Simulation summary

We ran PET-OMAD-S (machine-learned potential) on B2 BaTe and found that its volume is 36.4 Å³ per atom. Experimentally, BaTe (Fm-3m) has a volume of 42.62 Å³/atom (diffraction).
We ran DFT (r2SCAN) on TiSi2O6 [C2] and found that its shear modulus (Hill average) is 24.60 GPa, its Young's modulus (Hill average) is 54.00 GPa, its highest zone-centre vibration of the computed cell is 1114 cm⁻¹, its energy of mixing from SiO2 and TiO2 in the P3221 structure is 7.821 meV/atom, its longitudinal speed of sound in a polycrystal is 4.628 km/s and its transverse speed of sound in a polycrystal is 3.091 km/s.
When Ag₃Tl₂BiO₆ [No. 12] is calculated with hybrid DFT (HSE06), the calculated band gap is 2.08 eV.
We ran N12 on Ba2AgSbO6 [I4/m] (remark: doubtful) and found that its hole mass (harmonic mean over directions) is 3.661 m_e.
We ran DFT (PBEsol) on tetragonal BaO2 [I4/mmm] (-3% biaxial strain in the (110) plane) and found that its calculated smallest direct gap is 2.019 eV.
We ran r2SCAN+rVV10 on RuNiZn₂ [No. 123] and found that its energy of formation is -0.06 eV per atom.
When tetragonal LiInO₂ is calculated with DFT (r2SCAN), the lattice constant a is 4.333 Å, the lattice constant c is 9.291 Å, the density is 5.854 g/cm³ and the mean distance to the nearest neighbour is 2.171 Å. When LiInO2 (I41/amd) is measured, a = 4.3, c = 9.32 Å (tetragonal α-LiFeO2 structure).
When LaAuZn₂Sn [No. 44] is calculated with DFT (r2SCAN), the density of states within about 0.2 eV of the Fermi level is 0.342 states/eV per atom, the Drude plasma energy (mean over directions) is 5.034 eV and the resistivity times mean free path, ρλ (mean over directions) is 15.85 10⁻¹⁶ Ω m².
When VNi₆Bi [No. 123] (-1% biaxial strain in the (001) plane) is calculated with rSCAN (remark: doubtful: the average over energy may be far from the value at the Fermi level itself, and can even change the other way), the density of states within about 0.2 eV of the Fermi level is 0.737 states/eV per atom.
When Al₂Se₅ [No. 12] (-2% uniaxial strain along [010]) is calculated with HSE06+D3(BJ) (remark: doubtful: the k-points may have missed a band edge, or a crossing of bands), the calculated smallest direct gap is 2.500 eV.
When Ag₅Sn [No. 155] is calculated with rSCAN, the calculated band gap is 0.00 eV.
When VAuAl [No. 194] is calculated with DFT (PBEsol) (remark: not the ground state), the energy of formation is -0.23 eV per atom.
We ran hybrid DFT (HSE06) on LuAuO₂ [No. 194] (on the lattice of ScAuO2) and found that its mean distance from the Lu site to its 6 nearest neighbours is 2.148 Å.
We ran DFT (r2SCAN) on WTi2C3 [Amm2] and found that its density of states within about 0.2 eV of the Fermi level is 0.590 states/eV per atom, its Drude plasma energy (mean over directions) is 2.877 eV and its resistivity times mean free path, ρλ (mean over directions) is 17.16 10⁻¹⁶ Ω m².
When SrPAs [No. 63] is calculated with DFT (PBEsol), the lowest optical phonon at the zone centre (negative if imaginary) is -343.7 cm⁻¹.
We ran DFT (r2SCAN) on ScAuO2 [P63/mmc] and found that its volume is 13.8 Å³ per atom.